scandium monosulfide (ScS) (P6_3/mmc, hexagonal)
functional: DFT-r2SCAN
remark: metallic, and in good metals electrons carry most of the heat
electronic thermal conductivity κe at 300 K estimated using the Wiedemann-Franz law: 16 W m-1 K-1
bulk-to-shear modulus ratio: 1.66
compressional wave velocity: 7.34 km/s
sound velocity vT (shear mode): 4.24 km/s
average elastic wave velocity vm: 4.71 km/s
Debye temperature (ΘD): 538 K
κph,min: 1.3 W m-1 K-1

Ta4GeC2P (P-6m2, hexagonal)
functional: DFT-r2SCAN
remark: metallic, and in good metals electrons carry most of the heat
electronic thermal conductivity κe at 300 K estimated using the Wiedemann-Franz law: 34 W m-1 K-1
bulk-to-shear modulus ratio: 1.70
compressional wave velocity: 5.77 km/s
sound velocity vT (shear mode): 3.31 km/s
average elastic wave velocity vm: 3.68 km/s
Debye temperature (ΘD): 456 K
κph,min: 1.2 W m-1 K-1

La4In2O (I4/mmm)
functional: DFT-r2SCAN
remark: metallic, and in good metals electrons carry most of the heat
κe at 300 K (Wiedemann–Franz, PBEsol): 6.5 W m-1 K-1
bulk-to-shear modulus ratio: 2.13
compressional wave velocity: 3.82 km/s
sound velocity vT (shear mode): 2.05 km/s
average elastic wave velocity vm: 2.29 km/s
Debye temperature (ΘD): 219 K
κph,min: 0.45 W m-1 K-1

Y2PdCuAl4 (Amm2, orthorhombic)
functional: DFT-r2SCAN
remark: metallic, and in good metals electrons carry most of the heat
electronic thermal conductivity κe at 300 K estimated using the Wiedemann-Franz law: 30 W m-1 K-1
bulk-to-shear modulus ratio: 1.61
compressional wave velocity: 5.81 km/s
sound velocity vT (shear mode): 3.39 km/s
average elastic wave velocity vm: 3.76 km/s
Debye temperature (ΘD): 423 K
κph,min: 1.0 W m-1 K-1

CuAl (P21/m)
functional: DFT-r2SCAN
remark: metallic, and in good metals electrons carry most of the heat
electronic thermal conductivity κe at 300 K estimated using the Wiedemann-Franz law: 110 W m-1 K-1
bulk-to-shear modulus ratio: 1.81
compressional wave velocity: 6.15 km/s
sound velocity vT (shear mode): 3.47 km/s
average elastic wave velocity vm: 3.86 km/s
Debye temperature (ΘD): 482 K
κph,min: 1.3 W m-1 K-1

YAgAu2Ga2 (P-3m1, trigonal)
functional: DFT-r2SCAN
remark: metallic, and in good metals electrons carry most of the heat
electronic thermal conductivity κe at 300 K estimated using the Wiedemann-Franz law: 24 W m-1 K-1
bulk-to-shear modulus ratio: 3.11
compressional wave velocity: 3.64 km/s
sound velocity vT (shear mode): 1.73 km/s
average elastic wave velocity vm: 1.94 km/s
Debye temperature (ΘD): 217 K
κph,min: 0.55 W m-1 K-1

CaNiGeH (P4/nmm, tetragonal)
functional: DFT-r2SCAN
remark: metallic, and in good metals electrons carry most of the heat
electronic thermal conductivity κe at 300 K estimated using the Wiedemann-Franz law: 28 W m-1 K-1
bulk-to-shear modulus ratio: 1.62
compressional wave velocity: 4.77 km/s
sound velocity vT (shear mode): 2.77 km/s
average elastic wave velocity vm: 3.08 km/s
Debye temperature (ΘD): 369 K
κph,min: 0.93 W m-1 K-1

Pd2CuAu (P4/mmm, tetragonal)
functional: DFT-r2SCAN
remark: metallic, and in good metals electrons carry most of the heat
electronic thermal conductivity κe at 300 K estimated using the Wiedemann-Franz law: 240 W m-1 K-1
bulk-to-shear modulus ratio: 4.07
compressional wave velocity: 4.13 km/s
sound velocity vT (shear mode): 1.78 km/s
average elastic wave velocity vm: 2.01 km/s
Debye temperature (ΘD): 244 K
κph,min: 0.71 W m-1 K-1

Ti3GaN (Cmcm)
functional: DFT-r2SCAN
remark: metallic, and in good metals electrons carry most of the heat
electronic thermal conductivity κe at 300 K estimated using the Wiedemann-Franz law: 24 W m-1 K-1
bulk-to-shear modulus ratio: 1.47
compressional wave velocity: 7.56 km/s
sound velocity vT (shear mode): 4.51 km/s
average elastic wave velocity vm: 4.99 km/s
Debye temperature (ΘD): 624 K
κph,min: 1.6 W m-1 K-1

Sc8ZrN6 (R-3, rhombohedral)
functional: DFT-r2SCAN
remark: metallic, and in good metals electrons carry most of the heat
electronic thermal conductivity κe at 300 K estimated using the Wiedemann-Franz law: 30 W m-1 K-1
bulk-to-shear modulus ratio: 1.71
compressional wave velocity: 7.55 km/s
sound velocity vT (shear mode): 4.33 km/s
average elastic wave velocity vm: 4.81 km/s
Debye temperature (ΘD): 591 K
κph,min: 1.5 W m-1 K-1

ordered Ta0.8Nb0.2 (I4/m, tetragonal)
functional: DFT-r2SCAN
remark: metallic, and in good metals electrons carry most of the heat
electronic thermal conductivity κe at 300 K estimated using the Wiedemann-Franz law: 37 W m-1 K-1
bulk-to-shear modulus ratio: 3.35
compressional wave velocity: 4.29 km/s
sound velocity vT (shear mode): 1.98 km/s
average elastic wave velocity vm: 2.23 km/s
Debye temperature (ΘD): 253 K
κph,min: 0.67 W m-1 K-1

half-Heusler MnIrSb
functional: DFT-r2SCAN
remark: metallic, and in good metals electrons carry most of the heat
κe at 300 K (Wiedemann–Franz, PBEsol): 15 W m-1 K-1
bulk-to-shear modulus ratio: 3.06
compressional wave velocity: 4.29 km/s
sound velocity vT (shear mode): 2.05 km/s
average elastic wave velocity vm: 2.30 km/s
Debye temperature (ΘD): 257 K
κph,min: 0.65 W m-1 K-1

TiCu4Al (Cmmm)
functional: DFT-r2SCAN
remark: metallic, and in good metals electrons carry most of the heat
electronic thermal conductivity κe at 300 K estimated using the Wiedemann-Franz law: 41 W m-1 K-1
bulk-to-shear modulus ratio: 2.53
compressional wave velocity: 5.73 km/s
sound velocity vT (shear mode): 2.92 km/s
average elastic wave velocity vm: 3.27 km/s
Debye temperature (ΘD): 417 K
κph,min: 1.2 W m-1 K-1

MoRhP (Pnma)
functional: DFT-r2SCAN
remark: metallic, and in good metals electrons carry most of the heat
electronic thermal conductivity κe at 300 K estimated using the Wiedemann-Franz law: 12 W m-1 K-1
bulk-to-shear modulus ratio: 2.29
compressional wave velocity: 6.54 km/s
sound velocity vT (shear mode): 3.43 km/s
average elastic wave velocity vm: 3.84 km/s
Debye temperature (ΘD): 480 K
κph,min: 1.3 W m-1 K-1

Cu7Ga (Fm-3m, cubic)
functional: DFT-r2SCAN
remark: metallic, and in good metals electrons carry most of the heat
electronic thermal conductivity κe at 300 K estimated using the Wiedemann-Franz law: 200 W m-1 K-1
bulk-to-shear modulus ratio: 2.86
compressional wave velocity: 5.03 km/s
sound velocity vT (shear mode): 2.45 km/s
average elastic wave velocity vm: 2.76 km/s
Debye temperature (ΘD): 361 K
κph,min: 1.1 W m-1 K-1

body-centered cubic rubidium
functional: DFT-r2SCAN
remark: metallic, and in good metals electrons carry most of the heat
electronic thermal conductivity κe at 300 K estimated using the Wiedemann-Franz law: 150 W m-1 K-1
bulk-to-shear modulus ratio: 2.81
compressional wave velocity: 1.61 km/s
sound velocity vT (shear mode): 0.79 km/s
average elastic wave velocity vm: 0.89 km/s
Debye temperature (ΘD): 58 K
κph,min: 0.09 W m-1 K-1
experimental value: longitudinal speed of sound 1430 m/s (bcc, 293 K), transverse speed of sound 770 m/s, or 0.77 km/s (bcc), Debye temperature 55 K (298 K, from elastic constants)

LaGaAl (P-6m2, hexagonal)
functional: DFT-r2SCAN
remark: metallic, and in good metals electrons carry most of the heat
electronic thermal conductivity κe at 300 K estimated using the Wiedemann-Franz law: 17 W m-1 K-1
bulk-to-shear modulus ratio: 1.26
compressional wave velocity: 5.17 km/s
sound velocity vT (shear mode): 3.21 km/s
average elastic wave velocity vm: 3.54 km/s
Debye temperature (ΘD): 362 K
κph,min: 0.76 W m-1 K-1

hcp cadmium
functional: DFT-r2SCAN
remark: metallic, and in good metals electrons carry most of the heat
electronic thermal conductivity κe at 300 K estimated using the Wiedemann-Franz law: 55 W m-1 K-1
bulk-to-shear modulus ratio: 2.06
compressional wave velocity: 3.05 km/s
sound velocity vT (shear mode): 1.66 km/s
average elastic wave velocity vm: 1.85 km/s
Debye temperature (ΘD): 196 K
κph,min: 0.45 W m-1 K-1
experimental value: longitudinal speed of sound 2.78 km/s (plate (bulk) velocity), transverse speed of sound 1500 m/s (from measured elastic properties), Debye temperature 209 K (A3)

orthorhombic palladium monosilicide
functional: DFT-r2SCAN
remark: metallic, and in good metals electrons carry most of the heat
electronic thermal conductivity κe at 300 K estimated using the Wiedemann-Franz law: 49 W m-1 K-1
bulk-to-shear modulus ratio: 2.45
compressional wave velocity: 5.77 km/s
sound velocity vT (shear mode): 2.97 km/s
average elastic wave velocity vm: 3.32 km/s
Debye temperature (ΘD): 403 K
κph,min: 1.1 W m-1 K-1

TaGaAs (P4/nmm, tetragonal)
functional: DFT-r2SCAN
remark: metallic, and in good metals electrons carry most of the heat
electronic thermal conductivity κe at 300 K estimated using the Wiedemann-Franz law: 31 W m-1 K-1
bulk-to-shear modulus ratio: 1.71
compressional wave velocity: 5.06 km/s
sound velocity vT (shear mode): 2.90 km/s
average elastic wave velocity vm: 3.22 km/s
Debye temperature (ΘD): 374 K
κph,min: 0.92 W m-1 K-1

Ba2Sc2P2O (I4/mmm, tetragonal)
functional: r2SCAN+rVV10
remark: metallic, and in good metals electrons carry most of the heat
κe at 300 K (Wiedemann–Franz, PBEsol): 11 W m-1 K-1
bulk-to-shear modulus ratio: 1.45
compressional wave velocity: 4.19 km/s
sound velocity vT (shear mode): 2.51 km/s
average elastic wave velocity vm: 2.78 km/s
Debye temperature (ΘD): 276 K
κph,min: 0.57 W m-1 K-1

Zr2S (P-3m1, trigonal)
functional: DFT-r2SCAN
remark: metallic, and in good metals electrons carry most of the heat
electronic thermal conductivity κe at 300 K estimated using the Wiedemann-Franz law: 24 W m-1 K-1
bulk-to-shear modulus ratio: 2.39
compressional wave velocity: 5.82 km/s
sound velocity vT (shear mode): 3.02 km/s
average elastic wave velocity vm: 3.38 km/s
Debye temperature (ΘD): 368 K
κph,min: 0.89 W m-1 K-1

HfMoNi6 (P-6m2, hexagonal)
functional: DFT-r2SCAN
remark: metallic, and in good metals electrons carry most of the heat
electronic thermal conductivity κe at 300 K estimated using the Wiedemann-Franz law: 25 W m-1 K-1
bulk-to-shear modulus ratio: 2.48
compressional wave velocity: 5.66 km/s
sound velocity vT (shear mode): 2.90 km/s
average elastic wave velocity vm: 3.25 km/s
Debye temperature (ΘD): 422 K
κph,min: 1.2 W m-1 K-1

HfTiCu (P4/mmm)
functional: DFT-r2SCAN
remark: metallic, and in good metals electrons carry most of the heat
electronic thermal conductivity κe at 300 K estimated using the Wiedemann-Franz law: 16 W m-1 K-1
bulk-to-shear modulus ratio: 2.19
compressional wave velocity: 4.67 km/s
sound velocity vT (shear mode): 2.48 km/s
average elastic wave velocity vm: 2.78 km/s
Debye temperature (ΘD): 322 K
κph,min: 0.81 W m-1 K-1

TiCo2Ir (P4/mmm, tetragonal)
functional: DFT-r2SCAN
remark: metallic, and in good metals electrons carry most of the heat
electronic thermal conductivity κe at 300 K estimated using the Wiedemann-Franz law: 45 W m-1 K-1
bulk-to-shear modulus ratio: 2.35
compressional wave velocity: 5.37 km/s
sound velocity vT (shear mode): 2.80 km/s
average elastic wave velocity vm: 3.13 km/s
Debye temperature (ΘD): 399 K
κph,min: 1.1 W m-1 K-1

V7Ge (Pm-3, cubic)
functional: DFT-r2SCAN
remark: metallic, and in good metals electrons carry most of the heat
electronic thermal conductivity κe at 300 K estimated using the Wiedemann-Franz law: 8.0 W m-1 K-1
bulk-to-shear modulus ratio: 2.11
compressional wave velocity: 6.88 km/s
sound velocity vT (shear mode): 3.71 km/s
average elastic wave velocity vm: 4.14 km/s
Debye temperature (ΘD): 520 K
κph,min: 1.4 W m-1 K-1

Ba3Ge5 (Cmcm, orthorhombic)
functional: DFT-r2SCAN
remark: metallic, and in good metals electrons carry most of the heat
electronic thermal conductivity κe at 300 K estimated using the Wiedemann-Franz law: 6.1 W m-1 K-1
bulk-to-shear modulus ratio: 1.55
compressional wave velocity: 3.63 km/s
sound velocity vT (shear mode): 2.14 km/s
average elastic wave velocity vm: 2.37 km/s
Debye temperature (ΘD): 229 K
κph,min: 0.46 W m-1 K-1

LaRh3B2 (P6/mmm, hexagonal)
functional: DFT-r2SCAN
remark: metallic, and in good metals electrons carry most of the heat
electronic thermal conductivity κe at 300 K estimated using the Wiedemann-Franz law: 23 W m-1 K-1
bulk-to-shear modulus ratio: 2.18
compressional wave velocity: 5.97 km/s
sound velocity vT (shear mode): 3.19 km/s
average elastic wave velocity vm: 3.56 km/s
Debye temperature (ΘD): 444 K
κph,min: 1.2 W m-1 K-1
experimental value: Debye temperature 518 K (hexagonal kagome-layered structure, calorimetric, heat capacity)

EuMgPd (Pnma)
functional: DFT-r2SCAN
remark: metallic, and in good metals electrons carry most of the heat
κe at 300 K (Wiedemann–Franz, PBEsol): 43 W m-1 K-1
bulk-to-shear modulus ratio: 2.34
compressional wave velocity: 3.53 km/s
sound velocity vT (shear mode): 1.84 km/s
average elastic wave velocity vm: 2.06 km/s
Debye temperature (ΘD): 214 K
κph,min: 0.49 W m-1 K-1

Ta3Mo5 (Im-3m, cubic)
functional: DFT-r2SCAN
remark: metallic, and in good metals electrons carry most of the heat
electronic thermal conductivity κe at 300 K estimated using the Wiedemann-Franz law: 160 W m-1 K-1
bulk-to-shear modulus ratio: 2.49
compressional wave velocity: 5.46 km/s
sound velocity vT (shear mode): 2.79 km/s
average elastic wave velocity vm: 3.13 km/s
Debye temperature (ΘD): 367 K
κph,min: 0.95 W m-1 K-1

LaRhSi2 (R-3m)
functional: DFT-r2SCAN
remark: metallic, and in good metals electrons carry most of the heat
electronic thermal conductivity κe at 300 K estimated using the Wiedemann-Franz law: 19 W m-1 K-1
bulk-to-shear modulus ratio: 3.00
compressional wave velocity: 5.27 km/s
sound velocity vT (shear mode): 2.53 km/s
average elastic wave velocity vm: 2.85 km/s
Debye temperature (ΘD): 316 K
κph,min: 0.80 W m-1 K-1

RhIrZnSi (F-43m, cubic)
functional: DFT-r2SCAN
remark: metallic, and in good metals electrons carry most of the heat
electronic thermal conductivity κe at 300 K estimated using the Wiedemann-Franz law: 48 W m-1 K-1
bulk-to-shear modulus ratio: 4.04
compressional wave velocity: 5.18 km/s
sound velocity vT (shear mode): 2.24 km/s
average elastic wave velocity vm: 2.53 km/s
Debye temperature (ΘD): 320 K
κph,min: 0.97 W m-1 K-1